DFT results

Se3TeZn4 (#215) by PBE -> enthalpy of formation -0.63 eV atom⁻¹
HfIn2O7Si (#8) by PBEsol -> enthalpy of formation -2.46 eV atom⁻¹
ThIrIn (P-62m) by LDA (remark: doubtful: it includes the strain energy of another functional's geometry) -> enthalpy of formation -0.77 eV atom⁻¹
As6Ga2In5N (#160) by PET-OMAD-S (machine-learned potential) -> enthalpy of formation -0.10 eV atom⁻¹
intermetallic Ta3NbCo8 (#160), spins ferromagnetic by PBE (remark: doubtful: it includes the strain energy of another functional's geometry) -> enthalpy of formation -0.19 eV atom⁻¹
MnS2 (manganese sulfide) (#227) by PBEsol -> enthalpy of formation -0.59 eV atom⁻¹ [expt.: MnS2 (hauserite, Pa-3): formation enthalpy -223.8 kJ/mol (298.15 K)]
Pb2CrReO6 (lead chromium rhenium oxide) (#225) by PBEsol (remark: doubtful) -> enthalpy of formation -1.50 eV atom⁻¹
Na2TaAsO6 (R-3) by LDA (remark: doubtful: it includes the strain energy of another functional's geometry) -> enthalpy of formation -2.41 eV atom⁻¹
InSb (indium antimonide) (#63) by PBE -> enthalpy of formation -0.01 eV atom⁻¹ [expt.: InSb (F-43m): formation enthalpy -7.44 kcal/mol (298 K)]
CSiSnV (#156) by rSCAN (remark: doubtful: it includes the strain energy of another functional's geometry) -> enthalpy of formation 0.62 eV atom⁻¹
intermetallic Ta3Ga (#223) by PBEsol -> enthalpy of formation -0.09 eV atom⁻¹
LiIn (Fd-3m) by optB88-vdW -> enthalpy of formation -0.27 eV atom⁻¹
Zr2PbSi (Pmn21) by PBE -> enthalpy of formation -0.39 eV atom⁻¹
Li2NbBiO6 (lithium niobium bismuth oxide) (#148) by SevenNet-0 (machine-learned potential) -> enthalpy of formation -1.83 eV atom⁻¹
cubic double perovskite CoLa2MnO6 (#225) by PBE -> enthalpy of formation -2.42 eV atom⁻¹
HfWC (hafnium tungsten carbide) (#156) by PET-OMAD-S (machine-learned potential) -> enthalpy of formation -0.46 eV atom⁻¹
intermetallic Au5CuSn2 (#25) by r2SCAN (remark: doubtful: it includes the strain energy of another functional's geometry) -> enthalpy of formation 0.00 eV atom⁻¹
HfTiO4 (P4/mmm) by MACE-MPA-0 (machine-learned potential) -> enthalpy of formation -3.27 eV atom⁻¹ [expt.: HfTiO4 (orthorhombic alpha-PbO2 type, disordered, Pbcn): formation enthalpy -2034 kJ/mol (powder, 298 K, oxide-melt solution calorimetry with tabulated oxide enthalpies)]
LiMgN (lithium magnesium nitride) (#131) by SevenNet-l3i5+D3(BJ) (machine-learned potential) -> enthalpy of formation -0.75 eV atom⁻¹
Hf2ZrC3 (P-3m1) by PBE -> enthalpy of formation -0.97 eV atom⁻¹
Pb3S2Se (Immm) by PET-OMat-S (machine-learned potential) -> enthalpy of formation -0.55 eV atom⁻¹
intermetallic Fe3Co5 (#25) by LDA (remark: doubtful: it includes the strain energy of another functional's geometry) -> enthalpy of formation 0.05 eV atom⁻¹
Bi4S3Se3, two-dimensional crystal by PBEsol -> enthalpy of formation -0.22 eV atom⁻¹
V3CrO8 (vanadium chromium oxide) (#71) by PBE -> enthalpy of formation -2.27 eV atom⁻¹
cubic perovskite I3RbSn by PBE+SOC -> enthalpy of formation -0.99 eV atom⁻¹
Hf2NbTa2C5 (hafnium niobium tantalum carbide) (#44) by PBEsol (remark: doubtful: it includes the strain energy of another functional's geometry) -> enthalpy of formation -0.83 eV atom⁻¹
AsCoKO4 (#148) by PBE+U -> enthalpy of formation -1.82 eV atom⁻¹
Sn2SbPCl2, sheet by r2SCAN+SOC -> enthalpy of formation -0.40 eV atom⁻¹
Ge3N8Si3 (#9) by SevenNet-0 (machine-learned potential) -> enthalpy of formation -0.62 eV atom⁻¹
Ga4Al3As7 (gallium aluminum arsenide) (#160) by PBEsol -> enthalpy of formation -0.36 eV atom⁻¹
BCuSi (#194) by MACE-MPA-0 (machine-learned potential) -> enthalpy of formation 0.37 eV atom⁻¹
Ni3Sn2Sb2 (nickel tin antimonide) (#12) by LDA (remark: doubtful: it includes the strain energy of another functional's geometry) -> enthalpy of formation -0.24 eV atom⁻¹